Calculated properties

When the (11-20) surface of VMo2C2 (R-3m) (10.3 Å film) is calculated with DFT (r2SCAN), the density of states within about 0.2 eV of the Fermi level is 0.669 states/eV per atom.
When the (110) surface of MgRuIrGe (F-43m) (4.3 Å film) is calculated with DFT-LDA, the density of states within about 0.2 eV of the Fermi level is 1.450 states/eV per atom.
We ran DFT (r2SCAN) on the (11-20) face of Al6NiCo (R3m, no. 160) (film thickness 5.5 Å) and found that its density of states within about 0.2 eV of the Fermi level is 0.529 states/eV per atom, its spin polarisation near the Fermi level is -30.71 % and its largest spin moment on one atom is 1.953 μB.
When TaHfCN (P3m1, no. 156) is calculated with DFT (r2SCAN), the density of states within about 0.2 eV of the Fermi level is 0.185 states/eV per atom and the mean Fermi velocity is 4.922 10⁵ m/s.
When InPd2Tb2 (P4/mbm, no. 127) is calculated with DFT (r2SCAN), the density of states within about 0.2 eV of the Fermi level is 1.064 states/eV per atom, the spin polarisation near the Fermi level is -43.20 % and the largest spin moment on one atom is 5.970 μB. Experimentally, it has an ordered moment of 8.7 μB (for Tb, 1.7 K, neutron powder diffraction).
We ran DFT (r2SCAN) on the (10-10) face of Ga2Ti6As (P-62m, no. 189) (film thickness 18.1 Å) and found that its density of states within about 0.2 eV of the Fermi level is 0.923 states/eV per atom.
We ran hybrid DFT (HSE06) on a (10-10)-oriented film of Co3Hf2Ge (about 9 Å thick, orientation given in the ordered crystal's axes, with nickel in place of the outermost cobalt) and found that its density of states within about 0.2 eV of the Fermi level is 0.605 states/eV per atom.
When the (010) face of TiSi (Cmcm, no. 63) (film thickness 9.3 Å) is calculated with DFT (r2SCAN), the density of states within about 0.2 eV of the Fermi level is 0.779 states/eV per atom.